Computed values

When Na2FeSnO4 in P2/m, #10 is calculated with DFT-HSE06, the maximum magnitude of the atomic-sphere moment μ(Fe) is 3.50 μ_B.
When C10H8CuN10 in P21/c, #14 is calculated with DFT-HSE06, the maximum magnitude of the atomic-sphere moment μ(Cu) is 0.75 μ_B.
When Gd4Mo4O11 in Pbam is calculated with DFT-HSE06, the maximum magnitude of the atomic-sphere moment μ(Gd) is 6.88 μ_B and the maximum magnitude of the atomic-sphere moment μ(Mo) is 1.07 μ_B.
When K2CuMnBr6 in I4/m is calculated with DFT-HSE06, the maximum magnitude of the atomic-sphere moment μ(Mn) is 4.45 μ_B and the maximum magnitude of the atomic-sphere moment μ(Cu) is 0.51 μ_B.
When Cr2Ti3Sb(PO4)6 in P1, #1 is calculated with DFT-HSE06, the maximum magnitude of the atomic-sphere moment μ(Cr) is 3.25 μ_B and the maximum magnitude of the atomic-sphere moment μ(Ti) is 0.70 μ_B.
We ran DFT-HSE06 on Ba4InO2 in Ima2, #46 and found that its maximum magnitude of the atomic-sphere moment μ(In) is 0.21 μ_B.
We ran DFT-HSE06 on Ba2SmCu3O6 in P4/mmm, #123 (remark: 4f moments left out) and found that its maximum magnitude of the atomic-sphere moment μ(Cu) is 0.67 μ_B.
We ran DFT-HSE06 on Ba2N2Te in C2/c, #15 and found that its maximum magnitude of the atomic-sphere moment μ(N) is 0.26 μ_B.
When Ir3S8 in R-3, #148 is calculated with DFT-HSE06, the maximum magnitude of the atomic-sphere moment μ(S) is 0.27 μ_B.
When C9H14Br5Cu2N in P-1, #2 is calculated with DFT-HSE06, the maximum magnitude of the atomic-sphere moment μ(Cu) is 0.56 μ_B and the maximum magnitude of the atomic-sphere moment μ(Br) is 0.16 μ_B.
When Mg6CoO8 in Fm-3m, #225 is calculated with DFT-HSE06, the maximum magnitude of the atomic-sphere moment μ(Co) is 1.06 μ_B.
We ran DFT-HSE06 on Bi3Ir3O11 in Pn-3 and found that its maximum magnitude of the atomic-sphere moment μ(Ir) is 0.47 μ_B and its maximum magnitude of the atomic-sphere moment μ(O) is 0.19 μ_B.
When Mg2MnTa2O8 in C2/c, #15 is calculated with DFT-HSE06, the maximum magnitude of the atomic-sphere moment μ(Mn) is 4.23 μ_B.
We ran DFT-HSE06 on CoPO4 in Pnma, #62 and found that its maximum magnitude of the atomic-sphere moment μ(Co) is 3.06 μ_B and its maximum magnitude of the atomic-sphere moment μ(O) is 0.14 μ_B. In the lab, it shows an ordered moment of 3.1 μB (for Co, neutron powder diffraction).
We ran DFT-HSE06 on CaFeTeO6 in P312, #149 and found that its maximum magnitude of the atomic-sphere moment μ(Fe) is 3.36 μ_B and its maximum magnitude of the atomic-sphere moment μ(O) is 0.11 μ_B.
When K2SrOsO5 in Immm, #71 is calculated with DFT-HSE06, the maximum magnitude of the atomic-sphere moment μ(Os) is 0.84 μ_B.
We ran DFT-HSE06 on NaBa3FeO6 in R-3c and found that its maximum magnitude of the atomic-sphere moment μ(Fe) is 2.87 μ_B.
When Ba2VO(PO4)2 in C2/c, #15 is calculated with DFT-HSE06, the maximum magnitude of the atomic-sphere moment μ(V) is 0.71 μ_B.
We ran DFT-HSE06 on SnTa3(PO4)6 in R3 and found that its maximum magnitude of the atomic-sphere moment μ(Ta) is 0.39 μ_B.
We ran DFT-HSE06 on ThUO4 in R-3m, #166 and found that its maximum magnitude of the atomic-sphere moment μ(U) is 1.74 μ_B.
We ran DFT-HSE06 on 6H-BaCrO3 in P63/mmc and found that its maximum magnitude of the atomic-sphere moment μ(Cr) is 2.42 μ_B.
We ran DFT-HSE06 on Rb4KF6 in R-3c, #167 and found that its maximum magnitude of the atomic-sphere moment μ(F) is 0.17 μ_B.
We ran DFT-HSE06 on CaCu3MnRu3O12 in R-3, #148 and found that its maximum magnitude of the atomic-sphere moment μ(Mn) is 3.50 μ_B, its maximum magnitude of the atomic-sphere moment μ(Ru) is 1.44 μ_B and its maximum magnitude of the atomic-sphere moment μ(Cu) is 0.68 μ_B.
When VP5O15 in P21/m, #11 is calculated with DFT-HSE06, the maximum magnitude of the atomic-sphere moment μ(V) is 0.79 μ_B and the maximum magnitude of the atomic-sphere moment μ(O) is 0.38 μ_B.
We ran DFT-HSE06 on Cu4NiSe4 in I-42m, #121 and found that its maximum magnitude of the atomic-sphere moment μ(Ni) is 1.29 μ_B.
When Ca2CuF6 in Cmce is calculated with DFT-HSE06, the maximum magnitude of the atomic-sphere moment μ(Cu) is 0.81 μ_B.
When Mn3PaO6 in P1, #1 is calculated with DFT-HSE06, the maximum magnitude of the atomic-sphere moment μ(Mn) is 4.22 μ_B.
We ran DFT-HSE06 on CsRb2CoCl5 in I4/mcm and found that its maximum magnitude of the atomic-sphere moment μ(Co) is 2.59 μ_B.
We ran DFT-HSE06 on KTlFeCl5 in C2/c, #15 and found that its maximum magnitude of the atomic-sphere moment μ(Fe) is 3.92 μ_B and its maximum magnitude of the atomic-sphere moment μ(Cl) is 0.15 μ_B.
When V12O29 in P-1 is calculated with DFT-HSE06, the maximum magnitude of the atomic-sphere moment μ(V) is 0.69 μ_B and the maximum magnitude of the atomic-sphere moment μ(O) is 0.11 μ_B.
When FeSeO4 in Pmn21, #31 is calculated with DFT-HSE06, the maximum magnitude of the atomic-sphere moment μ(Fe) is 3.47 μ_B.
We ran DFT-HSE06 on C10H12Cl2CuN4O2 in P-1, #2 and found that its maximum magnitude of the atomic-sphere moment μ(Cu) is 0.72 μ_B.